Computed values

r2SCANh gives MgZnSn2As4 [I-4, No. 82] a calculated minimum direct band gap of 1.030 eV.
DFT-r2SCAN gives AcKSe2 [R-3m, No. 166] (-3% biaxial strain in the (0001) plane, other dimensions held) a calculated minimum direct band gap of 2.926 eV.
DFT-HSE06 predicts that BaSe2S [P-42_1m, No. 113] (-2% uniaxial strain along [100]) has a calculated minimum direct band gap of 1.903 eV, an elastic strain energy of 1.065 meV per atom and a uniaxial normal stress (compression negative) of -0.611 GPa.
sX-LDA predicts that Cd3AsBr2Cl [Pm, No. 6] has a calculated minimum direct band gap of 1.254 eV.
r2SCAN+D4 gives antifluorite dimagnesium carbide (+2.25% biaxial strain in the (110) plane) a calculated minimum direct band gap of 1.657 eV.
Experimentally, MgGeN2 (Pna21) has a band gap of 4.28 eV (film, optical transmittance). DFT-r2SCAN predicts that magnesium germanium nitride (MgGeN2) [P3m1, No. 156] has a calculated minimum direct band gap of 0.607 eV.
DFT-HSE06 predicts that orthorhombic CsPbBr3 [Pnma] (+1.2% uniaxial strain along [100]) has a calculated minimum direct band gap of 3.860 eV.
DFT-HSE06 gives Sn2Pb3Se2Te3 [R3m, No. 160] a calculated minimum direct band gap of 0.600 eV.
In experiments on ZnS (P63mc), the band gap is 3.85 eV (4H). DFT-HSE06 gives 4H-ZnS [P63mc] a calculated minimum direct band gap of 3.424 eV.
DFT-PBEsol predicts that Ca4N2HI [R-3m] has a calculated minimum direct band gap of 2.227 eV.
rev-vdW-DF2 gives Sr2HfTe4 [Pbam, No. 55] a calculated minimum direct band gap of 0.386 eV.
optB88-vdW gives ZnPbF6 [R-3, No. 148] a calculated minimum direct band gap of 1.806 eV.
CAM-B3LYP gives MgZn2S3 [P3m1, No. 156] (on the lattice of MgCd2S3) a calculated minimum direct band gap of 5.353 eV.
r2SCAN+D3(BJ) gives InGaSSe [P3m1] (+1.5% biaxial strain in the (0001) plane, other dimensions held) a calculated minimum direct band gap of 0.784 eV.
DFT-HSE06 predicts that BaAg2TiF8 [P2/m, No. 10] has a calculated minimum direct band gap of 3.806 eV.
HISS predicts that AlIn3P2AsSb [P1] has a calculated minimum direct band gap of 1.631 eV.
As measured, AgGaTe2 (I-42d) has a band gap of 1.15 eV. DFT-HSE06 gives chalcopyrite silver gallium telluride a calculated minimum direct band gap of 1.194 eV.
PBE0 gives ScInSb2S6 [R3m, No. 160] (-3% biaxial strain in the (0001) plane) a calculated minimum direct band gap of 1.870 eV.
DFT-r2SCAN predicts that Li3Ti3Ir3SnSi2 [Imm2, No. 44] (+2.25% biaxial strain in the (100) plane) has a calculated minimum direct band gap of 1.210 eV.
DFT (LDA) gives ordered Ga0.4Al0.6P [R3m, No. 160] a calculated minimum direct band gap of 1.927 eV.
MN12-SX gives InGa2Al2As5 [Imm2, No. 44] a calculated minimum direct band gap of 1.366 eV.
DFT (LDA) gives KInRuH6 [P312, No. 149] a calculated minimum direct band gap of 2.089 eV.
DD-RSH-CAM gives BaCF [C2/m] (+2.4% biaxial strain in the (001) plane, other dimensions held) a calculated minimum direct band gap of 6.864 eV.
DFT-HSE06 predicts that Rb3InH6 [Fm-3m, No. 225] (on the lattice of Rb3RhH6) has a calculated minimum direct band gap of 3.978 eV.